Calculated properties

Within r2SCAN+D3(BJ), the (10-11) surface of SrTiO3 (space group R-3) (13.3 Å film) is found to have an ionization potential of 4.93 eV. When SrTiO3 (cubic perovskite, Pm-3m) is measured, the ionisation energy is 7.5 eV ((001) face, photoelectron spectroscopy).
Within r2SCAN, the monoclinic Sr2ZrSnO6(010) surface (space group P2_1/c) (5.8 Å film) is found to have an ionization potential of 5.25 eV.
the rhombohedral MgCd3S2Se2(11-20) surface (space group R3m) (6.3 Å film) was studied in PBEsol, where its ionization potential equals 5.80 eV.
Within SCAN, the (110) face of tetragonal germanium ditelluride (GeTe2) (space group I-42d) (8.3 Å film) is found to have an ionization potential of 4.40 eV.
The (010) face of monoclinic scandium sesquitelluride (Sc2Te3) (space group P2_1/m) (10.1 Å film) was studied in MS1, where its ionization potential equals 5.37 eV.
Within HISS, an ultrathin sheet of trigonal GaAlSeS (space group P-3m1) (2 layers) is found to have an ionization potential of 7.09 eV.
Within MS0, the orthorhombic LaGaSe2(110) surface (space group Pmc2_1) (10.2 Å film) is found to have an ionization potential of 4.44 eV.
the tetragonal Al2CS(110) surface (space group I-42d) (5.3 Å film) was studied in r2SCAN+D3(BJ), where its ionization potential equals 5.26 eV.
A film, in (10-11) orientation, of strontium monoxide (SrO) (about 15 Å thick, with S for the outermost O) was studied in PBEsol, where its ionization potential equals 6.43 eV.
Within PBEsol, the orthorhombic SrCaAuN(110) surface (space group Cmcm) (10.8 Å film) is found to have an ionization potential of 2.55 eV.
A Te substitutional on I (TeI) (next to 2 Ca and 1 Sr) in a sheet of Sr2CaI6 (1 in 18) was studied in r2SCAN+rVV10, where its ionization potential equals 6.27 eV.
Within r2SCAN+D3(BJ)-ATM, the (010) surface of In3Ga2P2As3 (space group Cm) (8.2 Å film) is found to have an ionization potential of 5.27 eV.
The (11-20) surface of In2Al2NP3 (space group P3m1) (3.8 Å film) was studied in HSE06, where its ionization potential equals 6.19 eV.
An ultrathin sheet of trigonal Hf2TiSe6 (space group P-31m) (2 layers) was studied in HSE06+D3, where its ionization potential equals 5.86 eV.
Within r2SCAN+rVV10, the monoclinic La4N2O3(010) surface (space group C2/m) (7.3 Å film) is found to have an ionization potential of 3.11 eV.
the rhombohedral SnZrBr6(11-20) surface (space group R-3) (6.8 Å film) was studied in HISS, where its ionization potential equals 7.63 eV.
the rhombohedral YLuO3(11-20) surface (space group R3c) (8.5 Å film) was studied in r2SCAN, where its ionization potential equals 5.78 eV.
Within HISS+SOC, the trigonal InAl3P2Sb2(11-20) surface (space group P3m1) (6.3 Å film) is found to have an ionization potential of 5.74 eV.
Within r2SCAN+D3(BJ), the (010) surface of InGa3AlSb5 (space group Cm) (4.4 Å film) is found to have an ionization potential of 5.10 eV.
Within HSE12s, a film, in (010) orientation, of SrNiF4 (about 7 Å thick (on the ordered crystal's own axes), with Br for the outermost F) is found to have an ionization potential of 8.13 eV.
An ultrathin sheet of monoclinic CrPS3Te (space group C2/m) (2 layers) was studied in HSE06, where its ionization potential equals 6.40 eV.
An ultrathin sheet of monoclinic YGaI4 (space group C2/m) (2 layers) was studied in rVV10, where its ionization potential equals 5.49 eV.
Within r2SCAN, the rhombohedral La2NiTiO6(11-20) surface (space group R-3) (11.1 Å film) (remark: not the ground state) is found to have an ionization potential of 5.33 eV.
Within r2SCAN+SOC, the (010) face of monoclinic zinc tungsten oxide (ZnWO4) (space group P2_1/c) (9.3 Å film) is found to have an ionization potential of 7.84 eV.
Within HISS, the monoclinic ScGaO3(001) surface (space group C2/c) (10.6 Å film) is found to have an ionization potential of 7.95 eV.
Within LDA, the orthorhombic Ba2SnBi2(100) surface (space group Cmc2_1) (9.4 Å film) is found to have an ionization potential of 3.26 eV.
Within TASK, the (110) surface of RbIn4I5 (space group I4/m) (7.7 Å film) is found to have an ionization potential of 5.56 eV.
A sheet of MgPSe3 (space group R-3) (1 layer) was studied in r2SCAN+D3(BJ), where its ionization potential equals 6.24 eV.
Within HISS+SOC, the monoclinic BiAs3Se6(010) surface (space group P2_1/m) (5.7 Å film) is found to have an ionization potential of 5.84 eV.
Within HSE06, the (110) face of triclinic lithium cadmium borate (LiCdBO3) (space group P-1) (13.1 Å film) is found to have an ionization potential of 6.14 eV.
the monoclinic SnTiO3(010) surface (space group P2_1/m) (5.6 Å film) was studied in PBEsol+U, where its ionization potential equals 5.33 eV.
Within HISS, the (100) surface of Ag2GeSSe2 (space group Cmc21) (12.1 Å film) (remark: doubtful: this k-mesh is coarse for a metal) is found to have an ionization potential of 6.30 eV.